DFT results

Q: What does DFT-HSE06 give for rhombohedral Cr4S3Se3 (space group R3)?
A: The calculated band gap is 0.78 eV.

Q: What does GFN1-xTB (tight binding) give for trigonal WMoSe4 (space group P-3m1)?
A: The volume is 19.3 Å³/atom.

Task: estimate the DFT (LDA) result for trigonal ZrS2 (space group P-3m1) (under biaxial strain of -1.5% in the (0001) plane) (remark: doubtful: it includes the strain energy of another functional's geometry).
Answer: energy relative to the unstrained cell -2.013 meV/atom

Task: estimate the rev-vdW-DF2 result for hexagonal NbReS4 (space group P-6m2).
Answer: density 6.152 g/cm³, mean distance to the nearest neighbour 2.436 Å, lattice constant a 3.280 Å, lattice constant c 11.80 Å and mean distance from the Nb site to its 6 nearest neighbours 2.467 Å

Task: estimate the DFT-PBE result for monoclinic LuSbPNF2 (space group Pm) (under biaxial strain of +1.6% in the (010) plane).
Answer: longest distance from Lu to its first shell of neighbours 2.253 Å and strain normal to the (010) plane -0.671 %

Q: What does DFT-PBEsol give for wurtzite AlN (space group P63mc) (on the lattice of GaN)?
A: The shear modulus (Hill average) is 115.7 GPa, the Young's modulus (Hill average) is 273.9 GPa, the elastic constant C11 is 319.2 GPa, the elastic constant C12 is 80.10 GPa and the elastic constant C13 is 48.59 GPa.
As measured, unstrained AlN (P63mc) has a shear modulus of 131 GPa and a C11 of 410.5 GPa (single crystal, 300 K). As measured, unstrained AlN (wurtzite, P63mc) has a Young's modulus of 300 GPa (ceramic), a C12 of 145 GPa and a C13 of 100 GPa (300 K).

Task: estimate the DFT (LDA) result for orthorhombic Ge2BiIn3Se8 (space group C222).
Answer: calculated band gap 0.00 eV

Q: What does MACE-MPA-0 (machine-learned potential) give for CaNbAsO6 (space group P312)?
A: The elastic constant C44 is 35.02 GPa, the Poisson's ratio (Hill average) is 0.302, the longitudinal speed of sound in a polycrystal is 6.182 km/s, the transverse speed of sound in a polycrystal is 3.292 km/s and the elastic Debye temperature is 465.8 K.

Q: What does PBE+U give for monoclinic Co2SO5 (space group C2)?
A: The lattice constant a is 9.675 Å, the lattice constant b is 6.382 Å, the lattice constant c is 7.789 Å and the β of the conventional cell is 120.5 °.

Q: What does DFT-PBEsol give for rhombohedral V2CSi (space group R-3m) (constrained to the Nb2CSi lattice)?
A: The density of states within about 0.2 eV of the Fermi level is 1.089 states/eV per atom and the mean Fermi velocity is 2.762 10⁵ m/s.

Q: What does DFT-PBE give for monoclinic AgCrHfS4 (space group P2/m) (under uniaxial strain of +0.8% in the [100] direction)?
A: The net moment is 0.43 μB/atom.

Q: What does optB88-vdW give for rhombohedral IrCo (space group R-3m)?
A: The net moment is 0.00 μB/atom.

Q: What does DFT-PBE give for orthorhombic GaAl3P3As (space group Pmm2) (constrained to the InAl3P3As lattice)?
A: The mean distance to the nearest neighbour is 2.446 Å and the mean distance from the Ga site to its 4 nearest neighbours is 2.447 Å.

Task: estimate the DFT-r2SCAN result for orthorhombic NbTiMoN3 (space group Amm2) (under biaxial strain of -0.8% in the (001) plane).
Answer: longest distance from Nb to its first shell of neighbours 2.186 Å and strain normal to the (001) plane 0.403 %

Q: What does PBEsol+D3 give for NaCl-type InTe?
A: The volume is 28.5 Å³/atom.
As measured, it has a volume of 29.22 Å³/atom (diffraction).

Q: What does DFT-PBE give for MgCdS2 (space group P3m1) (+0.5% uniaxial strain along [1-100])?
A: The energy relative to the unstrained cell is 0.074 meV/atom and the uniaxial stress, positive in tension is 0.257 GPa.